Within MEAM (force field), MnCo4Ni3 (space group P-4m2, #115) (-2% uniaxial strain along [001]) is found to have an E(ε) − E(0) of 2.131 meV per atom and a longitudinal stress in uniaxial tension (+) or compression (−) of -3.040 GPa. Within r²SCAN, rutile-type IrO2 (-1% uniaxial strain along [001]) (remark: without LO-TO splitting) is found to have a highest optical phonon frequency at Γ of 754 cm⁻¹. In the lab, unstrained IrO2 (rutile, P42/mnm) shows a highest zone-centre phonon of 752 cm⁻¹ (Raman scattering). Zr2TiSiO8 (space group I-4, #82) was studied in PBEsol, where its CBM effective mass equals 2.38 m0. Within r²SCAN, GeBiSbTe4 (space group C2/m) (-1% biaxial strain in the (010) plane) is found to have an E(ε) − E(0) of 1.758 meV per atom and a mean in-plane normal stress in the tension-positive convention of -0.837 GPa. Within PET-OMat-S (machine-learned potential), Ta5W2C7 (space group R-3m, #166) (remark: without LO-TO splitting) is found to have a highest optical phonon frequency at Γ of 660 cm⁻¹. shandite-type Co3Sn2S2 was studied in PBEsol, where its magnetization M equals 0.1 μB per atom. In experiments on it, the saturation moment per atom is 0.1243 μB (powder, magnetisation). A 2D sheet of ZrSnS4 (+1.6% uniaxial strain in its plane, at right angles to a shortest lattice vector) was studied in LDA, where its VBM depth below vacuum equals 6.7 eV. RbBaMnO3 (space group Cmce, #64) was studied in PBE+U, where its ΔE_f equals -2.2 eV per atom. Within PET-OMat-S (machine-learned potential), HfZrTi2Si8 (space group Amm2, #38) is found to have a bulk elastic modulus of 126 GPa. Within LDA, MoCo3GeSi3 (space group R3, #146) (at 6 GPa) is found to have a density of states within about 0.2 eV of the Fermi energy of 0.710 states/eV per atom. TiMg (space group Pm-3m) was studied in r²SCAN, where its volume equals 19 Å^3/atom. Within PBEsol, Cs2PtBr6 (space group Fm-3m, #225) (on the lattice of Cs2PtI6) is found to have a theoretical band gap of 1.6 eV. Within TPSS, ordered Ba0.5Ca0.5F2 (space group P4/mmm, #123) (+2% biaxial strain in the (001) plane) is found to have a theoretical band gap of 6.9 eV. BiNiO2S (space group Pmm2, #25) was studied in rev-vdW-DF2, where its ρ equals 8.023 g/cm3, its mean nearest-neighbor separation equals 2.123 Å, its unit-cell edge length a equals 3.820 Å, its cell parameter along the b axis equals 4.351 Å, its c equals 4.131 Å and its ⟨d_NN⟩ (Ni site, 5-fold coordination) equals 2.044 Å. Within PBEsol, TiNb2N3 (space group C2/m, #12) (+1.5% biaxial strain in the (001) plane) is found to have a volume of 10 Å^3/atom. Within PBE+D3, H-LaBO3 (space group P21/m) (+2% uniaxial strain along [001]) is found to have a theoretical band gap of 4.2 eV. Within LDA, TiTaNbC3 (space group I4mm, #107) (on the lattice of VTaNbC3) is found to have a density of states within about 0.2 eV of the Fermi energy of 0.311 states/eV per atom. TaNbC2 (space group P4/mmm) was studied in r²SCAN, where its density of states within about 0.2 eV of the Fermi energy equals 0.316 states/eV per atom and its mean Fermi speed equals 9.177 10⁵ m/s. Cs2MoNaF6 (space group Fm-3m, #225) (-1.2% biaxial strain in the (111) plane) was studied in optB86b-vdW, where its maximum local spin moment equals 2.594 μB. Within HSE06+D3(BJ)-ATM, Nb2TiWO8 (space group Cm, #8) is found to have a theoretical band gap of 0.0 eV. MgTe3 (space group P-42_1m, #113) was studied in PET-MAD-S 1.6 (machine-learned potential), where its lowest zone-centre optic mode frequency (negative when imaginary) equals 16.93 cm⁻¹. Within PBEsol, ThCu4Al8 (space group I4/mmm, #139) is found to have an elastic tensor component C33 of 178.1 GPa, an elastic tensor component C44 of 54.04 GPa, a ν_H of 0.288, a longitudinal sound velocity v_l (polycrystalline) of 5.639 km/s, a polycrystalline transverse sound velocity of 3.076 km/s and a Debye characteristic temperature from elastic data of 411.2 K. Within PBEsol, CoPtSi2 (space group Pmc2_1, #26) (+2.25% biaxial strain in the (001) plane) is found to have a density of states within about 0.2 eV of the Fermi energy of 0.179 states/eV per atom, an E(ε) − E(0) of 12.68 meV per atom and a mean in-plane normal stress in the tension-positive convention of 7.023 GPa. Within PBE, rhombohedral Sb (space group R-3m, #166) (at 3 GPa) (remark: doubtful) is found to have a density of states within about 0.2 eV of the Fermi energy of 0.142 states/eV per atom.